PET-OMat-S (machine-learned potential) run on FePtNi₆ [Pmm2, orthorhombic] finished: cell volume per atom = 11.6 Å3/atom
r2SCAN run on ZrTiO₄ [Pnc2, orthorhombic] finished: E_f = -3.51 eV per atom; vs experimental value: ZrTiO4 (Pbcn): formation enthalpy = -2024.1 kJ/mol (298 K)
WC run on GaAlNAs [P3m1, trigonal] finished: theoretical bandgap energy = 0.00 eV
MACE-MPA-0+D3(BJ) (machine-learned potential) run on Ru2PtNiGe4 [Pm], -0.8% biaxial strain in the (001) plane finished: cell volume per atom = 14.6 Å3/atom
PBE run on TaSi₂ [I4/mmm, tetragonal] finished: electronic DOS in a window of about ±0.2 eV centered on the Fermi energy = 0.282 states/eV per atom
MS2 run on V₂NbW₂C₅ [R-3m, rhombohedral], external pressure of 10 GPa finished: electronic DOS in a window of about ±0.2 eV centered on the Fermi energy = 0.419 states/eV per atom
SevenNet-l3i5 (machine-learned potential) run on trigonal Te [P3121] finished: elastic modulus C44 = 14.54 GPa, VRH Poisson's ratio = 0.387, longitudinal wave velocity of the polycrystalline aggregate = 2.372 km/s, isotropic aggregate VS = 1.017 km/s, ΘD (elastic) = 104.2 K; vs experimental value: C44 = 31.2 GPa (trigonal, single crystal), Poisson's ratio = 0.33 (hexagonal), longitudinal speed of sound = 2610 m/s (hexagonal, 293 K), transverse speed of sound = 1.41 km/s (polycrystal, 98% dense, ultrasonic pulse-echo), Debye temperature = 152 K (calorimetric, handbook value)
PET-OMat-S (machine-learned potential) run on wurtzite InP [P6₃mc, hexagonal], +4.5% shear deformation between [11-20] and [1-100] (remark: without LO-TO splitting) finished: maximum zone-center phonon frequency (no LO-TO splitting) = 312 1/cm; vs experimental value: unstrained InP (zinc blende (B3), F-43m): highest zone-centre phonon = 306.9 cm⁻¹ (confocal micro-Raman)
SevenNet-l3i5 (machine-learned potential) run on Li₂BiAsF₁₂ [P-1, triclinic], +1.6% (001) biaxial strain, out-of-plane dimension fixed finished: strain energy = 0.948 meV per atom, direction-averaged in-plane stress σip (positive for tension) = 0.652 GPa
PET-OMat-S (machine-learned potential) run on PtAgCu₃ [Cm, monoclinic] finished: G_VRH = 34.69 GPa, VRH-averaged elastic modulus E = 96.36 GPa, VRH Poisson's ratio = 0.389, longitudinal wave velocity of the polycrystalline aggregate = 4.008 km/s, isotropic aggregate VS = 1.710 km/s, ΘD (elastic) = 239.8 K
PBEsol run on Sn₃SiGe₄ [P-43m, cubic] finished: cell volume per atom = 26.5 Å3/atom
PBEsol run on B₂AlAs₃ [Imm2, orthorhombic] finished: bulk modulus B = 109 GPa
LDA run on Mg₃STe₂ [I-4m2, tetragonal] finished: electron band mass = 0.20 m_0
LDA run on TiS₂ [P-3m1, trigonal], biaxially strained by -3% in the (0001) plane finished: electronic DOS in a window of about ±0.2 eV centered on the Fermi energy = 0.252 states/eV per atom, mean Fermi speed = 4.731 10⁵ m/s, strain energy = 19.33 meV per atom, direction-averaged in-plane stress σip (positive for tension) = -6.115 GPa
MACE-MPA-0 (machine-learned potential) run on Sr4ScNbS8 [C2/m] finished: cell volume per atom = 25.8 Å3/atom
PBE+U run on Cu2MnO4 [Imma] finished: length of lattice vector a = 5.643 angstrom, lattice parameter b = 11.77 angstrom, c lattice constant = 5.290 angstrom